Computed values

Mn3Pd3AsP2 (P-6) was studied in PET-OMat-S (machine-learned potential), where its incompressibility equals 95 GPa.

KScO2 (R-3m) (uniaxial strain ε = -3% along [1-100]) was studied in DFT-PBEsol, where its V/N equals 13 Å³ per atom.

In6Se7 (P21/m) (+0.8% uniaxial strain along [010]) was studied in DFT-r2SCAN, where its a equals 9.513 Å, its b lattice parameter equals 4.129 Å, its lattice constant c equals 17.86 Å, its ρ_calc equals 5.988 g/cc, its mean nearest-neighbour distance equals 2.726 Å and its smallest first-neighbour distance of selenium equals 2.652 Å. Experiment gives In6Se7 (P21/m) a = 9.433 Å (on the paper's own axes).

Within PBE0, Cd2SeTe (P3m1) is found to have a computed minimum direct band gap of 1.450 eV.

BaZnAsF (P4/nmm) was studied in vdW-DF-cx, where its formation energy from the elements equals -2.0 eV atom⁻¹.

zinc-blende HgSe was studied in DFT-PBEsol, where its ρ_calc equals 7.999 g/cc, its mean nearest-neighbour distance equals 2.661 Å, its a equals 6.146 Å and its average distance from the Se site to its 4 nearest neighbors equals 2.661 Å. Experimentally, it has a density of 8.26 g/cm³ (tiemannite, given as specific gravity of mineral) and a = 6.068 Å (zinc blende).

Ni3Al4 (C2/m) was studied in DFT-PBE, where its a equals 11.44 Å, its b lattice parameter equals 3.883 Å, its lattice constant c equals 4.787 Å, its ρ_calc equals 4.651 g/cc, its mean nearest-neighbour distance equals 2.416 Å and its cell angle beta (conventional cell) equals 107.5 °.

Within DFT (LDA), AlB5Sb6 (P-6m2) (remark: doubtful: it includes the strain energy of another functional's geometry) is found to have a formation energy from the elements of 1.0 eV atom⁻¹.

Sn2GeSi (P-4m2) (+0.5% uniaxial strain along [110]) was studied in GFN1-xTB (tight binding), where its strain energy Es equals 0.094 meV/atom and its longitudinal stress in uniaxial tension (+) or compression (−) equals 0.214 GPa.

Within DFT-PBEsol, Ge3Si3N8 (P-6) (+1% uniaxial strain along [0001]) (remark: without LO-TO splitting) is found to have a highest optical phonon frequency at Γ of 972 cm-1.

KGdGeS4 (P21) was studied in PBE+U, where its formation energy from the elements equals -1.5 eV atom⁻¹.

Within DFT-PBE, alpha-WO3 (P4/ncc) is found to have a computed bandgap energy of 1.2 eV. In experiments on WO3 (P21/c), the band gap is 2.7 eV (indirect).

HfSiC2 (P3m1) was studied in GW (G₀W₀@PBE), where its computed bandgap energy equals 1.6 eV.

Within DFT-PBEsol, Fe3Co3Si2 (R3m) (-4.5% biaxial strain in the (0001) plane) is found to have a V/N of 10 Å³ per atom.

ordered Zr0.5Ti0.5N (P-6m2) ((0001) biaxial strain, ε = +1.5%) was studied in DFT (LDA), where its lowest q = 0 optical phonon frequency ν_opt (minus sign if imaginary) equals 212.5 cm-1.

Within DFT-r2SCAN, In5P3As2 (R3m) is found to have a V/N of 27 Å³ per atom.

MoRu3 (P-6m2) (uniaxial strain ε = +1.5% along [11-20]) was studied in rev-vdW-DF2, where its electronic density of states near the Fermi level (within about 0.2 eV) equals 0.962 states/eV per atom and its average Fermi velocity equals 4.718 10⁵ m/s.

Within DFT-PBEsol, Sc2Ti2Se7 (C2/m) is found to have a computed minimum direct band gap of 0.258 eV.

Within DFT-PBE, Ta2SbVO10 (Pm) is found to have a harmonic mean of the directional hole effective masses of 1.802 m₀.

Within DFT-PBEsol, Au8O3S (P-42m) is found to have a formation energy from the elements of 0.1 eV atom⁻¹.

Within PET-OMat-S (machine-learned potential), Ba2RuTaO6 (P4/mmm) ((001) biaxial strain, ε = +3%) is found to have a V/N of 14 Å³ per atom.

Within PET-OMat-S (machine-learned potential), Mn2SiO4 (I-42m) (remark: not the ground state) is found to have an incompressibility of 86 GPa. In experiments on Mn2SiO4 (Pnma), the bulk modulus is 128 GPa (298 K, isothermal).

Within DFT-PBEsol, ScYAlN3 (P3m1) is found to have an electron effective mass of 0.32 m₀.

TiSi3O8 (C2) was studied in DFT (LDA), where its formation energy from the elements equals -3.1 eV atom⁻¹.

Fe2Co4PbSi (R-3m) ((0001) biaxial strain, ε = -0.5%) was studied in DFT-PBEsol, where its electronic density of states near the Fermi level (within about 0.2 eV) equals 0.633 states/eV per atom, its DOS spin polarization near EF equals -23.93 % and its maximum local spin moment equals 2.716 μB.

Within GFN1-xTB (tight binding), In6AlP5As2 (R3m) ((0001) biaxial strain, ε = -1.5%) is found to have a strain energy Es of 4.086 meV/atom and a mean biaxial stress (tension positive) of -1.697 GPa.

Within PET-OMAD-S (machine-learned potential), ordered HfS1.75Se0.25 (R3m) is found to have a G_VRH of 28.60 GPa, an E_Hill of 70.59 GPa, a C11 of 84.78 GPa, a C12 of 24.95 GPa, a C13 of 21.27 GPa and a C33 of 93.47 GPa.

Within revTPSS, rutile VO2 (P42/mnm) ((001) biaxial strain, ε = +1.2%) is found to have a magnetic moment of 0.3 μB/atom.

CaOsO3 (I4/mcm) was studied in MACE-MPA-0 (machine-learned potential), where its formation energy from the elements equals -1.8 eV atom⁻¹.

A sheet of Sn2SO (isotropic in-plane strain of -2%) was studied in HSE06@PBE, where its computed minimum direct band gap equals 1.986 eV.

Within DFT-r2SCAN, spinel CuCrTiS4 (Imma) ((100) biaxial strain, ε = +0.5%) is found to have a magnetic moment of 0.4 μB/atom.

Al4BiAs2Sb (R3m) was studied in PBEsol+D3(BJ)-ATM+SOC, where its formation energy from the elements equals -0.1 eV atom⁻¹.